DFT results

Crystal	Space group	experiment	Theory	Result
L21 Cu$_{2}$MnIn	-	a = 6.18 Å (L2_1)	revPBE+D3	a-axis lattice constant 6.080 Å
half-Heusler TiNiSb	-	a = 5.878 Å (diffraction)	optB86b-vdW	a-axis lattice constant 5.910 Å
Rb1 Se2 Tb1	R$\bar{3}$m	a = 4.22, c = 23.631 Å (153 K, diffraction)	rev-vdW-DF2	a-axis lattice constant 4.213 Å; lattice parameter c 23.709 Å
In6 S7	P2$_{1}$/m	a = 9.088 Å (on the paper's own axes)	RPBE	a-axis lattice constant 9.399 Å; unit-cell edge length b 3.992 Å; lattice parameter c 18.062 Å; angle between the a and c axes 102.55 degrees